Calculated properties

[r2SCAN meta-GGA] SmNiRuGe2 in I-4m2: density of states within about 0.2 eV of the Fermi level = 1.215 states/eV per atom, spin polarisation near the Fermi level = 65.97 %, largest spin moment on one atom = 5.545 μB
[DFT-LDA] FeB4 in No. 58, +3% biaxial strain in the (001) plane: density of states within about 0.2 eV of the Fermi level = 0.427 states/eV per atom
[r2SCAN meta-GGA] CaPb2Br6 in No. 166: electron effective mass = 0.45 m_e
[HSE06 hybrid DFT] La2InO2 in I4/mmm, -1.6% biaxial strain in the (001) plane: density of states within about 0.2 eV of the Fermi level = 0.469 states/eV per atom, energy relative to the unstrained cell = 4.391 meV/atom, mean in-plane stress, positive in tension = -1.920 GPa
[DFT-LDA] C10H10Br2N2 in No. 2, at 2 GPa: electron effective mass = 2.00 m_e
[r2SCAN meta-GGA] Fe5Ir4 in No. 139, +1.2% shear strain between [110] and [001] (remark: not the ground state): magnetic moment = 1.56 μB/atom
[DFT (PBEsol)] Ba2Pt2Pd2Sb3 in No. 119: bulk modulus = 86 GPa
[DFT (PBEsol)] Ta3WB3 in No. 160: volume = 12.7 Å³/atom
[HSE06 hybrid DFT] Sc3Mn2Ag in No. 123 (remark: doubtful: it relaxed to a cell whose proportions differ from the given one's by over 8%): volume = 20.6 Å³/atom
[DFT (PBEsol)] ZrTe in No. 187, -2.4% uniaxial strain along [11-20]: volume = 23.1 Å³/atom [measured: unstrained ZrTe (P-6m2): volume 23.68 Å³/atom (diffraction)]
[rev-vdW-DF2] ordered SnS0.2SeTe0.8 in No. 156, +1% biaxial strain in the (0001) plane: volume = 28.2 Å³/atom
[PBEsol+DMFT] Sc2OsPd in No. 123: largest lasting moment of a d shell in the paramagnet = 0.000 μB, largest instantaneous moment of a d shell = 0.728 μB, mass enhancement of the quasiparticles = 1.004
[r2SCAN meta-GGA] cubic perovskite NaTaO3: bulk modulus = 213 GPa
[DFT (PBEsol)] TaCrIrNi in No. 47: Poisson's ratio (Hill average) = 0.291, longitudinal speed of sound in a polycrystal = 5.478 km/s, transverse speed of sound in a polycrystal = 2.973 km/s, elastic Debye temperature = 417.7 K
[vdW-DF3-opt1] TaAsS in No. 71: density of states within about 0.2 eV of the Fermi level = 0.629 states/eV per atom
[DFT (PBEsol)] Ba3Sc2Bi4 in No. 12, +1.5% biaxial strain in the (100) plane (remark: doubtful: the gap is so narrow that the bands may be inverted): hole mass (harmonic mean over directions) = 0.376 m_e